Task: estimate the r²SCAN result for Ga2Al4Sb3As3 (space group P3m1).
Answer: volume 25.9 Å³ per atom

Q: What does CHGNet 0.3.0 (machine-learned potential) give for Sr2Os4GeP3 (space group Amm2) (at 9 GPa)?
A: The volume is 16.7 Å³ per atom.

Task: estimate the r2SCAN+D3(BJ) result for InSb3S2Te4 (space group Pm).
Answer: volume 29.9 Å³ per atom

Task: estimate the r²SCAN result for Nb2As2P (space group Cm).
Answer: volume 18.4 Å³ per atom

Experimentally, Sr2Fe2O5 (Ima2) has a volume of 13.57 Å³/atom (diffraction).
Task: estimate the GGA-PBEsol result for Sr2Fe2O5 (space group Pbcm).
Answer: volume 12.8 Å³ per atom

Task: estimate the r2SCANh result for B5AlN4P2 (space group R3).
Answer: volume 8.9 Å³ per atom

Task: estimate the HSE result for Ag2CuAl2 (space group I4mm).
Answer: volume 15.7 Å³ per atom

Q: What does r²SCAN give for Ba2PdS (space group R-3m)?
A: The volume is 33.8 Å³ per atom.

Q: What does HSE give for L12 FePd3 (space group Pm-3m) (-0.8% strain applied along the [110] axis)?
A: The volume is 14.5 Å³ per atom.

Q: What does SevenNet-0 (machine-learned potential) give for K5CuO2Te (space group P4/mmm)?
A: The volume is 29.7 Å³ per atom.

Q: What does r²SCAN give for In5AlAs2P4 (space group P1) ((010)-plane biaxial strain: +1%)?
A: The volume is 25.9 Å³ per atom.

Task: estimate the DFT-LDA result for CuSbTe3 (space group Cmc21).
Answer: volume 30.0 Å³ per atom

Task: estimate the r²SCAN result for Ti3MoN4 (space group R-3m).
Answer: volume 9.7 Å³ per atom

Task: estimate the PET-MAD-S 1.6 (machine-learned potential) result for CrCo (space group Pnma).
Answer: volume 10.6 Å³ per atom

Task: estimate the rev-vdW-DF2 result for GeSc4Se7 (space group P-3m1).
Answer: volume 23.8 Å³ per atom

Task: estimate the SevenNet-l3i5 (machine-learned potential) result for Hf3WCo2Ge3 (space group Amm2).
Answer: volume 15.9 Å³ per atom

Q: What does r²SCAN give for Na2TlPO4 (space group I-42m)?
A: The volume is 14.4 Å³ per atom.

Q: What does GGA-PBEsol give for Cs3SnSb3 (space group Cm)?
A: The volume is 43.1 Å³ per atom.

Q: What does r2SCAN+SOC give for RbRaF6 (space group Pm-3)?
A: The volume is 17.5 Å³ per atom.

Q: What does r²SCAN give for Zr2Co2GeSb (space group I-42d)?
A: The volume is 17.7 Å³ per atom.

Task: estimate the HSE result for GeSnC (space group I4_1md).
Answer: volume 18.3 Å³ per atom

Task: estimate the r²SCAN result for In3B2SbAs4 (space group Imm2).
Answer: volume 23.1 Å³ per atom

Q: What does GGA-PBEsol give for InAl4As4Sb (space group I-4m2) (at a pressure of 8 GPa)?
A: The volume is 22.7 Å³ per atom.

Q: What does r2SCAN-L give for Y4Ir3Au (space group P4/mmm)?
A: The volume is 20.9 Å³ per atom.